DFT results

At the HSE06@PBE level, InGa4AlP6 (#8) (ε_biax = +1.5% in the (100) plane, all other strains zero) shows a calculated direct gap E_g,dir of 2.080 eV.
Experimentally, unstrained SiO2 (P42/mnm) has an optical gap of 8.75 eV (single crystal, 290 K, optical absorption threshold). At the HSE06@PBE level, silica (#227) (uniaxially strained by +1.2% along [111]) shows a calculated direct gap E_g,dir of 7.115 eV.
According to LDA, B6N5As (R32) has a calculated direct gap E_g,dir of 1.657 eV.
Measurements on MgZnO2 (alloy, P63mc) find a band gap of 4.5 eV (film). At the LAK level, MgZnO2 (#156) (at 5 gigapascals) shows a calculated direct gap E_g,dir of 2.252 eV.
According to optB88-vdW, CsAlSeTe (#69) (uniaxially strained by +3% along [010]) has a calculated direct gap E_g,dir of 2.374 eV.
At the r²SCAN+rVV10 level, W2Mo2S5Se3 (#156) (+2.4% (0001) biaxial strain) (remark: doubtful: the gap is so narrow that the bands may be crossed or inverted) shows a calculated direct gap E_g,dir of 0.849 eV.
According to HSE06, CrPb2O5 (#12) (uniaxially strained by -0.8% along [100]) has a calculated direct gap E_g,dir of 2.948 eV.
According to PBE, Mg3H4O5 (#164) has a calculated direct gap E_g,dir of 4.117 eV.
According to r²SCAN0, Na6SiWO8 (#3) (-1% (100) biaxial strain) has a calculated direct gap E_g,dir of 5.575 eV.
According to HSE06, CsSnClI2 (#47) (-1.5% uniaxial deformation along [010], cell otherwise fixed) has a calculated direct gap E_g,dir of 2.389 eV.
At the r²SCAN level, BaPb3Al2Ta2O12 (#107) shows a calculated direct gap E_g,dir of 2.097 eV.
According to PBE+D3(BJ), InAuP2O6 (#5) has a calculated direct gap E_g,dir of 1.512 eV.
According to HSE06@PBE, CsH2SbO4 (P21) has a calculated direct gap E_g,dir of 4.582 eV.
In experiments on unstrained BeO (wurtzite, P63mc), the band gap is 10.6 eV. According to PBEsol, beta-beryllium oxide (-1% (001) biaxial strain) has a calculated direct gap E_g,dir of 7.204 eV.
At the PBEsol level, a sheet of WMoTe4 shows a calculated direct gap E_g,dir of 1.177 eV.
According to GW (G₀W₀@PBE), InAl2Sb3 (#156) (+1.5% uniaxial deformation along [1-100], cell otherwise fixed) has a calculated direct gap E_g,dir of 0.818 eV.
As measured, MgSiN2 (Pna21) has a smallest direct gap of 6.35 eV (film, optical transmittance). According to PBE+D3, MgSiN2 (R3m) has a calculated direct gap E_g,dir of 1.487 eV.
According to SCAN, Ge4STeSe2 (#6) (-0.5% (001) biaxial strain) has a calculated direct gap E_g,dir of 0.819 eV.
At the PBEsol level, lead zirconate (#63) (uniaxially strained by +0.8% along [100]) shows a calculated direct gap E_g,dir of 2.005 eV.
At the r²SCAN level, diopside (calcium magnesium metasilicate) (+2% (001) biaxial strain) shows a calculated direct gap E_g,dir of 5.719 eV.
According to GLLB-SC, In3GaO6 (#146) has a calculated direct gap E_g,dir of 3.313 eV.
At the PBE level, LiCuIn2Te4 (I-4) shows a calculated direct gap E_g,dir of 0.572 eV.
At the PBE0@PBE level, a 2D sheet of W2S3Se (uniaxially strained by +1.5% along a shortest lattice vector) shows a calculated direct gap E_g,dir of 3.025 eV.
At the TPSS level, HfTi2O6 (#21) shows a calculated direct gap E_g,dir of 4.067 eV.